DFT results

We ran PBEsol on NaLiAl2O4 (C2/m) (remark: doubtful) and found that its m_h* (harmonic average over directions) is 2.342 m0.
When the Ta2CN(100) surface (Imm2) (thickness t = 6.0 Å) is calculated with PET-MAD-S 1.6 (machine-learned potential), the specific surface energy is 3.27 J/m2.
We ran LDA on InGa5As6 (P3m1) (remark: doubtful: it includes the strain energy of another functional's geometry) and found that its E_f is -0.27 eV/atom.
We ran r2SCAN on the NaNCO(11-20) surface (R3m) (thickness t = 6.9 Å) and found that its calculated minimum direct band gap is 5.262 eV.
When the Hg4CdSeTe4(11-20) surface (R3m) (thickness t = 6.8 Å) is calculated with PBEsol, the EA is 4.20 eV.
We ran PBEsol on a neutral mercury self-interstitial (Hg_i) in Cd2HgS3 (I-4m2) (30-atom supercell at +1% equibiaxial strain parallel to (001), pure elements as reservoirs) and found that its E_form is 2.05 eV.
We ran PBE on neutral interstitial hydrogen (H_i) in BaSrNb2O6 (P4/mmm) (calculated in a cell of 30 atoms) and found that its largest displacement of a host atom is 0.562 Å.
We ran PBE+D3 on the LaSbO4(100) surface (Pbcn) (thickness t = 8.1 Å) and found that its calculated minimum direct band gap is 2.138 eV.
We ran r2SCAN on Mg2ZnCuO4 (Pm) and found that its E_f is -1.91 eV/atom.
When A-type Y2O3 (P-3m1) is calculated with r2SCAN, the calculated band gap E_g is 4.67 eV. Experimentally, Y2O3 (Ia-3) has a band gap of 5.6 eV (approximate value).
We ran PBEsol on PdPtTe2 (P-3m1) and found that its E_f is -0.31 eV/atom.
When a neutral nitrogen-site vacancy (V_N) (site 2 of 6) in InGaAl4N6 (P3m1) (calculated in a cell of 36 atoms) is calculated with PBE, the average outward displacement of the defect's nearest neighbors is 0.058 Å and the largest displacement of a host atom is 0.088 Å.
We ran PBE on the tetragonal WO3(100) surface (P4/ncc) (thickness t = 10.7 Å) and found that its specific surface energy is 0.77 J/m2.
When the Ta2NbC2Si(110) surface (I4mm) (thickness t = 8.7 Å) is calculated with PBE, the specific surface energy is 1.69 J/m2.
We ran PBEsol on lithium incorporated on the mercury sublattice (Li_Hg) in ordered Hg0.5Zn0.5S (P3m1) (sublattice concentration 1/9) and found that its cell parameter a is 3.905 Å, its unit-cell edge length c is 6.563 Å, its average distance from the dopant site to its 4 nearest neighbors is 2.349 Å and its ΔV/V (per-atom volumes) is -2.070 %.
We ran PBE on the Al2NP(11-20) surface (P3m1) (thickness t = 8.7 Å) and found that its EA is 3.96 eV.
We ran PBEsol+D3 on the (001) surface of GeSi2N4 (P21/m) (13.6 Å film) and found that its calculated minimum direct band gap is 3.096 eV.
We ran PBEsol on the PtPdGeSi(010) surface (Pmc21) (thickness t = 12.2 Å) and found that its electron work function is 4.37 eV.
When the Zr2CSn MAX phase(11-20) surface (thickness t = 5.0 Å) is calculated with PBE (remark: doubtful: it includes the strain energy of another functional's geometry), the specific surface energy is 1.89 J/m2.
When Al4PAs2Sb (R3m) is calculated with PBE, the calculated band gap E_g is 0.56 eV.
We ran r2SCAN+rVV10 on bismuth incorporated on the tungsten sublattice (Bi_W) (next to 4 S and 2 Se) in ordered WS1.5Se0.5 (C2/m) (sublattice concentration 1/8) (remark: doubtful) and found that its total spin magnetic moment of the cell is 0.001 μ_B and its maximum spin magnetic moment on a single atom is 0.000 μ_B.
We ran PBEsol on ordered Si0.5Ge0.5 (R-3m) and found that its calculated widest band gap in the vicinity of the Fermi level is 0.328 eV and its calculated energy separation between the highest filled and lowest empty states is 0.328 eV. Measurements on Si0.5Ge0.5 (alloy, amorphous) find an optical gap of 1.45 eV (film, hydrogenated a-Si,Ge:H, about 50 at.% Ge, glow discharge, Tauc plot).
When cubic SrTiO3 is calculated with PBE, the polycrystalline shear modulus in the Voigt-Reuss-Hill approximation is 108.8 GPa, the Young's modulus (Voigt–Reuss–Hill average) is 269.2 GPa, the elastic stiffness constant C11 is 315.6 GPa, the elastic stiffness constant C12 is 98.49 GPa, the elastic stiffness constant C44 is 108.9 GPa and the Poisson's ratio from the Hill-averaged bulk and shear moduli is 0.237. In experiments on it, the shear modulus is 117 GPa (perovskite, isotropic aggregate), the Young's modulus is 285 GPa, the C11 is 318.1 GPa (single crystal, 293 K, ultrasonic), the C12 is 105 GPa (cubic), the C44 is 123 GPa (cubic, single crystal) and the Poisson's ratio is 0.232 (bulk).
We ran LDA on a neutral nitrogen-site vacancy (V_N) (site 4 of 4) in Sn3N4 (P31c) (calculated in a cell of 28 atoms) (remark: doubtful) and found that its total spin magnetic moment of the cell is 0.004 μ_B and its maximum spin magnetic moment on a single atom is 0.000 μ_B.